First-principles data

[HSE] Zr4O2SbS (P-6m2, hexagonal), on the lattice of Zr4C2SbS: density of states N(E) averaged over approximately E_F ± 0.2 eV = 0.501 states/eV per atom
[SG4] Hf3ZrCN3 (Pm-3m, cubic): theoretical band gap E_g = 0.00 eV
[vdW-DF2] SrLaCu2P2 (P-3m1) (remark: doubtful: it includes the strain energy of another functional's geometry): formation energy per atom = -0.89 eV atom⁻¹
[HSE] Ba2Ag3P (Pmm2): theoretical band gap E_g = 0.00 eV
[LDA] Rb2La2SSe3 (P3m1, trigonal): theoretical E_g (direct) = 2.465 eV
[rigid-ion Morse (force field)] ZnSnO3 (R32, rhombohedral): second-order elastic constant C44 = 74.55 GPa, Poisson's ratio ν_H in the Hill approximation = 0.296, v_L (polycrystal) = 6.141 km/s, polycrystalline transverse sound velocity = 3.307 km/s, θ_D^el = 492.1 K
[MACE-MPA-0 (machine-learned potential)] SiGe9 (Cm) (remark: without LO-TO splitting): highest-frequency Γ mode without LO–TO splitting = 345 cm-1
[GGA-PBEsol] InAl4N3As2 (I-4m2, tetragonal) (remark: without LO-TO splitting): highest-frequency Γ mode without LO–TO splitting = 602 cm-1
[PET-MAD-S 1.6 (machine-learned potential)] CsIrSe2 (P6_3/mmc, hexagonal): second-order elastic constant C44 = 25.51 GPa, Poisson's ratio ν_H in the Hill approximation = 0.284, v_L (polycrystal) = 3.571 km/s, polycrystalline transverse sound velocity = 1.960 km/s, θ_D^el = 221.1 K
[r2SCAN+D3(BJ)] Zr2NbTe2 (I4/mmm, tetragonal): cell volume per atom = 24.2 Å^3/atom
[GGA-PBEsol] LaAgSeTe (R-3m, rhombohedral): formation energy per atom = -1.16 eV atom⁻¹
[SevenNet-l3i5 (machine-learned potential)] full-Heusler HfPd2Sn, -0.8% biaxial strain in the (001) plane: cell volume per atom = 18.1 Å^3/atom
[LDA] Hg4RhNi (I4/mmm, tetragonal): density of states N(E) averaged over approximately E_F ± 0.4 eV = 0.423 states/eV per atom
[LDA] WSe3 (Pm-3m, cubic): theoretical band gap E_g = 0.00 eV
[v2-sregTM] La2TiTe (R-3m, rhombohedral) (remark: not the ground state): density of states N(E) averaged over approximately E_F ± 0.2 eV = 1.139 states/eV per atom, ⟨v_F⟩ = 1.817 10⁵ m/s, spin polarisation near the Fermi level = 32.98 %, maximum site-projected spin moment = 1.339 μB
[r²SCAN] Sr3SSe2 (Immm, orthorhombic): hole eff. mass (directional harmonic avg.) = 0.497 mₑ
[SOGGA] RuTi3CN (Amm2, orthorhombic): formation energy per atom = -0.82 eV atom⁻¹
[LDA] HfW3Se7Te (P3m1): density of states N(E) averaged over approximately E_F ± 0.4 eV = 0.156 states/eV per atom
[HSE] SnS3 (P4/mmm, tetragonal): theoretical band gap E_g = 0.00 eV
[LDA] ZrAg2In (P4mm, tetragonal): cell volume per atom = 18.4 Å^3/atom
[HSE12s] Co2AlSi (P4/mmm, tetragonal) (remark: without LO-TO splitting): highest-frequency Γ mode without LO–TO splitting = 375 cm-1
[r²SCAN] YZrC2 (P4/mmm) (remark: doubtful): dimensionless electron–phonon coupling λ_el-ph = 0.874
[GGA-PBEsol] YNiRh (P-6m2, hexagonal): bulk elastic modulus = 125 GPa
[PET-OMat-S (machine-learned potential)] HfV2AlIn3 (Fmm2, orthorhombic): bulk elastic modulus = 101 GPa
[r2SCAN+D3(BJ)] VSn2S5Se (P3m1): lowest ω_opt(Γ) (< 0 if imaginary) = -138.5 cm-1
[r²SCAN] ScInGa2N4 (C2/m, monoclinic) (remark: without LO-TO splitting): highest-frequency Γ mode without LO–TO splitting = 628 cm-1
[r²SCAN] YInGaAlN4 (Pm): cell volume per atom = 13.5 Å^3/atom
[HSE] pyrite-type ZnO2, +3% biaxial strain in the (001) plane, other dimensions held: theoretical E_g (direct) = 4.320 eV, strain energy = 17.42 meV/atom, half-trace of the in-plane stress tensor (compression negative) = 8.739 GPa
[r²SCAN] Hf4N (Pm-3m, cubic): formation energy per atom = -0.76 eV atom⁻¹
[GGA-PBEsol] LaGe5 (Immm, orthorhombic), +2.25% biaxial strain in the (100) plane: theoretical band gap E_g = 0.00 eV; vs observed: unstrained LaGe5 (Immm): band gap = 0 eV (a metal, no gap)
[LDA] GeSi5 (P3m1): cell volume per atom = 20.2 Å^3/atom
[AM05] Ta2Pd (I4/mmm, tetragonal): density of states N(E) averaged over approximately E_F ± 0.2 eV = 0.866 states/eV per atom, ⟨v_F⟩ = 4.029 10⁵ m/s